MS-PBEl gives TiAuGa2 in P4/mmm a volume of 15.9 Å³/atom.

r2SCAN+D3(BJ) gives BaLaTe2 in R-3m, No. 166 ((0001)-plane biaxial strain: -1%) a volume of 37.3 Å³/atom.

GGA-PBEsol gives ZrAgInSn in Pmmm a lowest optical phonon at the zone centre (negative if imaginary) of 90.82 cm⁻¹, an electron-phonon coupling constant λ of 0.328 and an electrons' mean free path at 300 K of 10.88 nm.

r²SCAN gives L10 MnPd in P4/mmm a lattice constant a of 2.892 Å, a lattice constant c of 3.559 Å, a density of 9.005 g/cm³ and a mean distance to the nearest neighbour of 2.710 Å. In experiments on MnPd (P4/mmm), a = 2.877, c = 3.585 Å (diffraction).

GGA-PBEsol gives HfGeO4 in Cmmm a mean electron mass of 0.34 m_e.

HSE06 predicts that Zr2CoRh in P4/mmm, No. 123 has a transverse speed of sound in a polycrystal of 2.546 km/s and an elastic Debye temperature of 329.8 K.

LDA gives 3R-TaS2 in R3m, No. 160 a density of states within about 0.2 eV of the Fermi level of 0.762 states/eV per atom and a mean Fermi velocity of 2.785 10⁵ m/s.

Stillinger-Weber (force field) gives CdZn3SeTe2S in Pm, No. 6 a transverse speed of sound in a polycrystal of 2.404 km/s and an elastic Debye temperature of 270.1 K.

optB88-vdW gives BaCaCu2Ga2 in P-3m1 an energy of formation of -0.35 eV/atom.

r²SCAN gives InAl3N4 in P3m1 (+2% uniaxial strain along [0001]) a mean transverse strain of -0.417 %.

SevenNet-l3i5 (machine-learned potential) predicts that Sc2YAlN4 in P3m1, No. 156 has an energy of formation of -1.49 eV/atom.

GGA-PBEsol gives Ca3Al2O6 in I4/mmm, No. 139 (under an applied pressure of 6 GPa) a volume of 11.0 Å³/atom. Measurements on Ca3Al2O6 (Pm-3m) at ambient pressure find a volume of 13.43 Å³/atom (diffraction).

HSE06 predicts that MgLiVO4 in Cmcm has a computed smallest direct gap of 5.388 eV. In experiments on MgLiVO4 (Cmcm), the band gap is 3.43 eV (powder, UV-Vis diffuse reflectance).

r2SCAN+rVV10 gives HfMo2Se5Te in Cm, No. 8 a mean distance from the Mo site to its 6 nearest neighbours of 2.625 Å.

LDA predicts that Zr2ScAl9 in P-3m1, No. 164 has an energy of formation of -0.50 eV/atom.

GGA-PBEsol gives NiCu3Ag2 in P-3m1, No. 164 (ε = +2% along [0001], all other strain components zero) a density of states within about 0.2 eV of the Fermi level of 0.475 states/eV per atom, an energy relative to the unstrained cell of 3.966 meV/atom and a uniaxial stress, positive in tension of 4.453 GPa.

GGA-PBEsol gives CaYSe2 in P4/mmm an elastic constant C13 of 16.89 GPa, an elastic constant C33 of 173.2 GPa, an elastic constant C44 of 29.00 GPa, a Poisson's ratio (Hill average) of 0.244, a longitudinal speed of sound in a polycrystal of 5.045 km/s and a transverse speed of sound in a polycrystal of 2.935 km/s.

PET-OMat-S (machine-learned potential) predicts that FeRh3AlGa in I4/mmm has an energy of formation of -0.61 eV/atom.

GGA-PBEsol gives In2Al4P3As3 in P3m1, No. 156 ((0001)-plane biaxial strain: -1%) a volume of 22.9 Å³/atom.

HSE06 gives GaBAs2 in R3m, No. 160 (+1% equibiaxial strain in (10-10), other strain components zero) a computed band gap of 1.00 eV.

LDA predicts that ZrPt2S5Se in P3m1, No. 156 has an energy of formation of -0.90 eV/atom.

r²SCAN predicts that Ag3AuSn2 in P-3m1, No. 164 has an energy of formation of 0.12 eV/atom.

GGA-PBEsol predicts that Ba4CdTe5 in I4/mmm, No. 139 (remark: doubtful) has a mean electronic relative permittivity of 8.291 and a long-wavelength refractive index (mean over directions) of 2.880.

GGA-PBEsol predicts that ferroelectric LiNbO3 in R3c, No. 161 ((0001)-plane biaxial strain: +0.5%) (remark: without LO-TO splitting) has a top optical phonon of 875 cm-1. In the lab, unstrained LiNbO3 (R-3) shows a highest zone-centre phonon of 738 cm⁻¹ (powder, Raman scattering).